Simulation summary

| Crystal | Symmetry | System | Method | Remark | Result |
|---|---|---|---|---|---|
| Na$_2$LiSi$_3$B$_3$ | P6$_3$/mcm | face: (0 0 1) | r²SCAN | - | {0001} Wulff area fraction 40 % |
| Y$_6$Cu$_{23}$ | Fm$\bar{3}$m | - | r²SCAN | - | ρ 7.55 g/cm3; decomposition energy (negative if stable) 24 meV/atom; cohesive energy 4.12 eV per atom; DOS(E$_F$) 0.56 per eV per atom |
| Sc$_2$ZrO$_4$ | Cmcm | - | r²SCAN | - | net spin moment 0.04 μ_B/atom |
| ZnP$_2$I | P2$_1$/c | - | HSE06 | - | calculated smallest direct band-gap energy E$_g$,dir 2.30 eV |
| MgNb$_2$Ir$_2$Zn$_3$ | I$\bar{4}$2d | (1 0 2) face | r²SCAN | - | surface energy σ 1.96 J/m² |
| Li$_3$Ga$_3$N$_4$ | I$\bar{4}$2m | (1 1 1) face | r²SCAN | may be polar | surface energy σ 1.07 J/m² |
| Zr3TaN4 | Pm-3m | - | r2SCAN+rVV10 | - | elastic shear modulus 160 GPa; tensile modulus 405 GPa |
| In4SnSe4 | I-4 | - | r2SCAN+rVV10 | - | ρ 5.33 g/cm3; decomposition energy (negative if stable) 74 meV/atom; cohesive energy 3.29 eV per atom |
| WCoB$_3$ | Cmcm | (1 3 1) face, spin polarisation off | r²SCAN | - | workfunction 4.98 eV |
| Sr3MoO6 | R-3 | - | r2SCAN+U | - | cell volume per atom 15.9 Å3/atom |
| TlTiTaO$_6$ | P2$_1$/c | - | r2SCAN+U | - | net spin moment 0.00 μ_B/atom |
| CuMg$_2$AlTe$_4$ | Pc | (1 0 0) face | r2SCAN+rVV10 | may be polar | surface energy σ 0.54 J/m² |
| Sc12Co6Ge | Im-3 | - | r²SCAN | - | site magnetic moment (max.) 0.71 Bohr magnetons; net magnetization 0.02 T; unsigned degree of spin polarisation at E$_F$ 16 %; energy advantage of parallel spin alignment over the best alternative arrangement 7 meV per magnetic atom |
| In$_4$SnSe$_2$S$_6$ | Cm | silver interstitial | r²SCAN | - | relaxation volume of one Ag interstitial 22.8 Å³; net cell magnetic moment change ΔM for one added Ag atom 0.00 Bohr magnetons |
| V6MoSe11S3 | R3 | - | r2SCAN+D4 | the magnetic order is undecided | net spin moment 0.00 μ_B/atom |
| LiMgSbO$_4$ | I$\bar{4}$ | - | a hybrid's calculation of manganese's light (HSE06 ΔSCF on r2SCAN+U's structure, scaled to measurement) | - | E$_{em}$(Mn²⁺) 2.45 eV |